Calculated properties

crystal	symmetry	system	functional	result	experimental value
SrGaB2O6	R-3	-1% biaxial strain in the (0001) plane	PET-OMat-S (machine-learned potential)	min. optical phonon freq. at Γ (imag. as negative) 122.1 cm-1	-
PbAgSeF	#129	-	r2SCAN	lattice parameter along the a axis 4.127 Å; unit-cell edge length c 9.529 Å; ρ 8.453 g/cc; mean distance to the closest neighbouring atom 2.665 Å	-
LiH	#160	-4.5% biaxial strain in the (0001) plane	HSE06	calculated VBM–CBM gap 4.19 eV	-
Ga5N4As	#160	-	HSE06	volume 13.3 A^3/atom	-
rock-salt LiF	-	+1.6% biaxial strain in the (110) plane, other dimensions held	HSE06	calculated VBM–CBM gap 11.14 eV	unstrained LiF (Fm-3m): band gap = 14.2 eV
cubic perovskite BaSiO3	-	-	AFQMC	crystal binding energy relative to isolated atoms 5.764 eV atom⁻¹	-
ZnSrOTe	#186	+0.75% biaxial strain in the (10-10) plane	r2SCAN	low-frequency dielectric constant 11.1	-
ordered InTa0.5Nb0.5O4	#3	+0.75% biaxial strain in the (010) plane	PBEsol	strain energy E_s 1.172 meV atom⁻¹; average in-plane normal stress (+ tensile, − compressive) 2.082 GPa	-
AlV5	#65	-	r2SCAN	lattice parameter along the a axis 4.320 Å; b 12.37 Å; unit-cell edge length c 3.048 Å; ρ 5.744 g/cc; mean distance to the closest neighbouring atom 2.515 Å	-
MoSr2O5	#5	at 6 GPa	LDA	calculated smallest direct gap 3.103 eV	-
half-Heusler CdLiAs	#216	-	PET-OMAD-S (machine-learned potential)	isotropic shear modulus μ (Hill approximation) 27.92 GPa; E_VRH 70.12 GPa; stiffness matrix element C11 78.45 GPa; stiffness matrix element C12 32.52 GPa; stiffness matrix element C44 31.82 GPa; Poisson's ratio ν_H in the Hill approximation 0.256	-
antiperovskite Mn4N	Pm-3m	-	MS-B86bl	magnetic moment 2.68 μB per atom	saturation moment per atom = 0.22 μB